{"formula": "GaInSbAs", "sg": "No. 156", "xc": "DFT-LDA", "formation energy [eV per atom]": -0.09}
{"formula": "Ti₂ZnMgO₆", "sg": "No. 15", "xc": "SevenNet-l3i5 (machine-learned potential)", "formation energy [eV per atom]": -2.61}
{"formula": "spinel CdAl2O4", "sg": "Fd-3m", "measured": "formation enthalpy = -1917 kJ/mol, or -2.838 eV/atom (298 K, Kubaschewski's thermochemical tables)", "xc": "SCAN", "remark": "doubtful: it includes the strain energy of another functional's geometry", "formation energy [eV per atom]": -2.76}
{"formula": "Pt₃S₂Se₄", "sg": "No. 164", "xc": "r2SCAN+D3(BJ)+SOC", "remark": "doubtful: it includes the strain energy of another functional's geometry", "formation energy [eV per atom]": -0.43}
{"formula": "Sb₂O₂Te", "sg": "No. 160", "xc": "rev-vdW-DF2", "formation energy [eV per atom]": -0.65}
{"formula": "PbK₂PBr", "sg": "No. 65", "xc": "DFT (PBE)", "formation energy [eV per atom]": -0.59}
{"formula": "Hg3P2", "sg": "Ia-3", "xc": "DFT (PBEsol)", "formation energy [eV per atom]": 0.19}
{"formula": "CuNiAl", "sg": "No. 107", "xc": "MACE-MPA-0 (machine-learned potential)", "formation energy [eV per atom]": -0.36}
{"formula": "ZrSi₂C₂Sn", "sg": "No. 44", "xc": "DFT (PBEsol)", "formation energy [eV per atom]": 0.14}
{"formula": "ScInN2", "sg": "R-3m", "xc": "WC", "formation energy [eV per atom]": -1.13}
{"formula": "Li2AgAu", "sg": "Fm-3m", "xc": "PET-OMat-S (machine-learned potential)", "formation energy [eV per atom]": -0.41}
{"formula": "Ga₆CrLaSm", "sg": "No. 216", "xc": "PET-OMat-S (machine-learned potential)", "formation energy [eV per atom]": -0.49}
{"formula": "WGa₃In₃O₁₂", "sg": "No. 146", "xc": "DFT (PBEsol)", "formation energy [eV per atom]": -1.83}
{"formula": "Al₂Pd", "sg": "No. 225", "xc": "DFT (PBEsol)", "formation energy [eV per atom]": -0.61}
{"formula": "ZnPbTe₂", "sg": "No. 166", "xc": "PET-OMAD-S (machine-learned potential)", "formation energy [eV per atom]": -0.25}
{"formula": "Na4AgAlSn2", "sg": "C2/m", "xc": "DFT (PBEsol)", "formation energy [eV per atom]": -0.14}